Computed values

Nd2NCl3 (space group Pbcn) / r²SCAN+rVV10 / ΔEf -2.49 eV per atom
Hf7SiO16 (space group P1) / r²SCAN+rVV10 / ΔEf -3.68 eV per atom
Cs3AuGe4 (space group Pmmn) / r²SCAN+rVV10 / ΔEf -0.34 eV per atom
Cu3VTe2Se2 (space group Cmm2) / r2SCAN / ΔEf -0.44 eV per atom
ScAg3Zn8 (space group Pm-3m) / r2SCAN / ΔEf -0.09 eV per atom
zinc-blende CaO / HSE06 / ΔEf -2.79 eV per atom [expt.: CaO (Fm-3m): formation enthalpy -635 kJ/mol (298 K, Kubaschewski thermochemical tables)]
alpha′-FeCo / OFR2 / ΔEf -0.11 eV per atom
NaCl-type ZrAs, non-spin-polarized / r²SCAN+rVV10 / ΔEf -1.29 eV per atom
ordered Cd0.125Zn0.875TiN2 (space group P1) / r²SCANh / ΔEf -1.06 eV per atom
Ta2GaB (space group P63/mmc), non-spin-polarized / r2SCAN / ΔEf -0.54 eV per atom
LuFe2Co (space group R-3m) / r2SCAN / ΔEf -0.14 eV per atom
La2Ni7Al3 (space group P2/m) / r²SCAN+rVV10 / ΔEf -0.44 eV per atom
Mn4Co3 (space group I4/mmm) / r2SCAN / ΔEf -0.15 eV per atom
Zr4PdCd (space group P4/mmm) / r2SCAN / ΔEf -0.31 eV per atom
VTeSe (space group P3m1) / r²SCAN+rVV10 / ΔEf -0.65 eV per atom
Sb3AsTe6 (space group P21/m) / r2SCAN / ΔEf -0.06 eV per atom
MgNi7C32O32 (space group R3), non-spin-polarized / r²SCAN+rVV10 / ΔEf -0.60 eV per atom
AgIn31Sn16S16 (space group P2) / r²SCAN+rVV10 / ΔEf -0.27 eV per atom
TlSc4Se3 (space group R-3m) / r2SCAN / ΔEf -1.44 eV per atom
LuHfIr2 (space group P4/mmm) / r2SCAN / ΔEf -1.02 eV per atom
NiGa7Mo8O32 (space group Fmm2) / r²SCAN+U / ΔEf -1.98 eV per atom
Cu2NiO2 (space group C2/c) / r2SCAN / ΔEf -0.62 eV per atom
Fe6Ga2B (space group P4/mmm) / r2SCAN / ΔEf -0.02 eV per atom
hcp Dy (space group P63/mmc), no spin / r2SCAN / ΔEf 0.00 eV per atom